Cu3Al [Pmmn], (100) surface, 4.2 Å film
functional: PBEsol+D3(BJ)
remark: doubtful: it includes the strain energy of another functional's geometry
surface energy: 2.38 J/m²

Cr4AlCuS8 [I-4m2], neutral Cr vacancy (V_{Cr}), 28-atom cell
functional: PBE
net spin moment of the cell: 18 μB
largest spin moment on one atom: 2.630 μB

SnZrBa2O6 [P4/mmm]
functional: r2SCANh
theoretical band gap: 3.95 eV
experimental value: BaZr0.5Sn0.5O3 (alloy, Pm-3m): band gap = 4.2 eV (UV-vis diffuse reflectance at room temperature)

NiPtGe2 [Pmn21]
functional: PET-MAD-S 1.6 (machine-learned potential)
volume: 15.0 Å³ per atom

BiSr2Ba2Sb [Imm2]
functional: PBEsol
volume: 39.9 Å³ per atom

WMo [Cmmm], (010) surface, 11.1 Å film
functional: PBEsol
mean distance to the nearest neighbour: 2.662 Å
distance between the film's outermost nuclei: 8.731 Å
shortest distance between two atoms: 2.643 Å

GaAlSc2Mg2O8 [Pm]
functional: MACE-MPA-0 (machine-learned potential)
volume: 11.3 Å³ per atom

SnSiC2 (11-20) surface [P63mc], 8.4 Å film
functional: PBE0@PBE
theoretical band gap: 1.37 eV

beta-V2Zn2O7 (110) surface, 5.0 Å film
functional: PBEsol
electron affinity: 5.23 eV

LuRbOS (11-20) surface [R3m], 7.4 Å film
functional: HSE06@PBE
ionization energy: 5.00 eV

Pb4Pt (001) surface [Ccce], 10.0 Å film
functional: MACE-MPA-0 (machine-learned potential)
surface energy: 0.45 J/m²

orthorhombic MgSiN2 (100) surface, 13.3 Å film
functional: LAK
ionization energy: 4.98 eV